PBEsol run on rhombohedral KBiSeTe (space group R3m) finished: lowest optical phonon at the zone centre (negative if imaginary) = 69.23 cm⁻¹
r²SCAN+SOC run on tetragonal HfZr3CN3 (space group P4mm), V_C^0, 32-atom supercell, elemental reference states (remark: doubtful: it includes the strain energy of another functional's geometry) finished: defect formation energy = 1.84 eV
r²SCAN+rVV10 run on monoclinic SrCaPb2Te4 (space group P2/m), Bi_Pb (site 1 of 2), substituted fraction x = 1/8 finished: calculated widest gap near the Fermi level = 0.895 eV, calculated gap between filled and empty levels = 0.347 eV
r2SCAN run on La5Ir2 (space group C2/c), (001) surface, 10.9 Å film finished: work function = 2.89 eV
PBEsol run on CuZnRhO4 (space group Imma), Au substituting for Zn, 1 in 4 finished: substitution energy = 3.60 eV
HSE06 run on monoclinic lead hafnium oxide (space group P2_1/m) finished: calculated widest gap near the Fermi level = 3.327 eV, calculated gap between filled and empty levels = 3.327 eV [expt.: PbHfO3 (perovskite, Pbam): band gap = 3.4 eV (optical measurement)]
r2SCAN run on RuRh3Al4 (space group Pmmm), neutral Ru-on-Rh antisite (site 1 of 2), 32-atom cell finished: mean outward shift of the defect site's first shell of neighbours = -0.022 Å, largest shift of a host atom = 0.025 Å
r2SCAN run on rhombohedral SrBiO3 (space group R3) finished: energy of formation = -1.99 eV per atom
LDA run on monoclinic HfSeTe (space group Cm) finished: density of states within about 0.4 eV of the Fermi level = 0.224 states/eV per atom
SevenNet-l3i5+D3(BJ) (machine-learned potential) run on rhombohedral Mo4Se7S (space group R3m), two-dimensional (2D) nanosheet, layer number N = 1 finished: cleavage energy = 0.54 J/m²
r2SCAN run on monoclinic MnPt2Ag (space group P2/m) finished: density of states within about 0.4 eV of the Fermi level = 0.469 states/eV per atom, largest spin moment on one atom = 4.082 μB
r2SCAN run on trigonal SrLaCu2As2 (space group P-3m1), Ba_Sr, substituted fraction x = 1/4 finished: density of states within about 0.4 eV of the Fermi level = 0.341 states/eV per atom
HSEsol run on Ga3PAs2, (010) film, about 10 Å thick ({10-10} on the underlying hexagonal axes), with Sb for the outermost As finished: calculated smallest direct gap = 0.897 eV
r2SCAN run on tetragonal YPd6Sb (space group P4/mmm), In_Sb, substituted fraction x = 1/4 finished: lattice constant a = 5.712 Å, lattice constant c = 4.090 Å, mean distance from the doped site to its 12 nearest neighbours = 2.862 Å, change in volume per atom = -0.108 %
HISS+SOC run on monoclinic Sn2PtSe6 (space group C2/m), two-dimensional (2D) nanosheet, layer number N = 1 finished: calculated band gap = 1.97 eV
SevenNet-l3i5 (machine-learned potential) run on rhombohedral KRhTe2 (space group R-3m), Te_Rh^0, 28-atom supercell, elemental reference states finished: defect formation energy = 0.96 eV
PBEsol run on orthorhombic LaCoGe2(001) surface (space group Cmcm), thickness t = 6.3 Å finished: surface energy = 1.33 J/m²
r²SCAN+D3(BJ)-ATM+SOC run on monoclinic IrPt3Ge4 (space group Pm), V_Ir^0, simulation box of 32 atoms finished: density of states within about 0.4 eV of the Fermi level = 0.254 states/eV per atom
PBEsol run on orthorhombic CoPt2Ni(110) surface (space group Pmm2), thickness t = 6.5 Å finished: density of states within about 0.2 eV of the Fermi level = 1.283 states/eV per atom, largest spin moment on one atom = 2.031 μB
LDA run on HfTiV2Ge2 (space group Cmcm) (remark: doubtful: it includes the strain energy of another functional's geometry) finished: energy of formation = -0.62 eV per atom
PBEsol run on rhombohedral MgCd3S2Se2 (space group R3m) (remark: without LO-TO splitting) finished: top optical phonon = 312 cm⁻¹
LDA run on tetragonal Ag4Al5(100) surface (space group I4/mmm), thickness t = 12.8 Å finished: work function = 4.33 eV
PET-OMat-S (machine-learned potential) run on monoclinic Hf8Co4Sn3Sb (space group Cm) finished: volume = 19.6 Å³ per atom
SOGGA run on hexagonal HfTa3C2 (space group P6_3/mmc), H_i^0, 48-atom supercell, elemental reference states (remark: doubtful: it includes the strain energy of another functional's geometry) finished: defect formation energy = -1.01 eV
PBEsol+D3(BJ) run on tetragonal InGaSbAlAs4 (space group I-4) (remark: doubtful: it includes the strain energy of another functional's geometry) finished: energy of formation = 0.03 eV per atom
r2SCAN run on tetragonal VW2Cr3(110) surface (space group P4/mmm), thickness t = 8.4 Å finished: mean distance to the nearest neighbour = 2.496 Å, distance between the film's outermost nuclei = 6.266 Å, shortest distance between two atoms = 2.454 Å
PBEsol run on monoclinic SnSi3C2Ge2 (space group Pm) finished: density of states within about 0.4 eV of the Fermi level = 0.100 states/eV per atom
PBEsol run on LaAuCu2 (space group R3m) finished: density of states within about 0.2 eV of the Fermi level = 0.624 states/eV per atom, mean Fermi velocity = 4.423 10⁵ m/s, shear modulus (Hill average) = 30.16 GPa, Young's modulus (Hill average) = 81.49 GPa, elastic constant C11 = 148.2 GPa, elastic constant C12 = 71.96 GPa
r²SCAN+rVV10 run on NbCo2Te3 (space group P21/m), sheet, 1 layer finished: work function = 4.55 eV
HSE06 run on monoclinic Cs2Al2P2S (space group C2/m) finished: calculated smallest direct gap = 2.828 eV
WC run on hexagonal Au3Cu(10-10) surface (space group P6_3/mmc), thickness t = 9.7 Å finished: surface energy = 1.40 J/m²
DD-r²SCANH run on orthorhombic Ga3AlP2As2 (space group Fmm2), As_P^0, simulation box of 32 atoms finished: calculated widest gap near the Fermi level = 2.046 eV, calculated gap between filled and empty levels = 2.046 eV